DFT-PBEsol run on intermetallic Ni3CuAl2 (110) surface (P4/mmm), slab thickness = 4.1 Å finished: density of states within about 0.2 eV of the Fermi energy = 0.553 states/eV per atom
HSE12s run on TiNb3C2N2 (R3m), O substituting for C (next to 3 Nb and 3 Ti), 1 in 8 finished: density of states within about 0.4 eV of the Fermi energy = 0.253 states/eV per atom
GW (G₀W₀@r²SCAN) run on SrCu2O2 (strontium copper oxide) (I41/amd), silver on the copper site (AgCu), substituted fraction x = 1/12 finished: calculated largest energy gap near the Fermi level = 2.425 eV, calculated HOMO-LUMO gap = 2.425 eV; vs experiment: undoped SrCu2O2 (I41/amd): band gap = 3.3 eV
DFT-r2SCAN run on Ag2Al2SSe3 (C2) finished: enthalpy of formation = -0.79 eV atom⁻¹
DFT-r2SCAN run on CsCl-type RuAl, bismuth on the ruthenium site (BiRu), substituted fraction x = 1/16 finished: ΔE_sub = 2.67 eV
DFT-r2SCAN run on Sc5BiSe4 (scandium bismuth selenide) (Immm), neutral missing scandium atom (VSc) (site 3 of 3), supercell of 30 atoms finished: average outward movement of the atoms coordinating the defect site = 0.027 Å, largest host-atom relaxation distance = 0.066 Å
DFT-PBEsol run on HoPO4 (110) surface (I41/amd), slab thickness = 9.8 Å finished: total magnetic moment per atom = 0.67 Bohr magnetons per atom
DFT-PBEsol run on Y2Mn2Ga2B (yttrium manganese gallium boride) (C2/m) finished: compression modulus = 119 GPa
DFT-PBEsol run on intermetallic RhCu2Al3 (11-20) surface (P-3m1), slab thickness = 4.2 Å finished: surface formation energy = 1.52 J m⁻²
DFT-r2SCAN run on SnGe6 (R-3m), neutral H interstitial, 42-atom cell, Ge-rich finished: formation enthalpy = 1.37 eV
DFT (LDA) run on MgAlGaSe2Te2 (C2) finished: enthalpy of formation = -0.66 eV atom⁻¹
optB88-vdW run on CuAgBiF8 (copper silver bismuth fluoride) (Cm) (remark: doubtful: it includes the strain energy of another functional's geometry) finished: Ag2BiF8–Cu2BiF8 mixing energy (C2/m endmembers as reference) = 7.698 meV atom⁻¹
MS-B86bl run on Hf2ZrNbN4 (R-3m), (11-20) surface, 4.7 Å film finished: density of states within about 0.2 eV of the Fermi energy = 0.621 states/eV per atom
DFT-r2SCAN run on Cs2LiFeCl6 (cesium lithium iron chloride) (Fm-3m), (110) face, slab thickness = 14.1 Å (remark: not the ground state) finished: largest atomic spin magnetic moment = 4.049 Bohr magnetons
MVS run on intermetallic WPtNi2 (I-4m2), neutral tungsten-on-nickel antisite defect (WNi) (site 2 of 2), supercell of 36 atoms finished: density of states within about 0.4 eV of the Fermi energy = 0.697 states/eV per atom
DFT-r2SCAN run on WSiGe (P3212) finished: enthalpy of formation = 0.03 eV atom⁻¹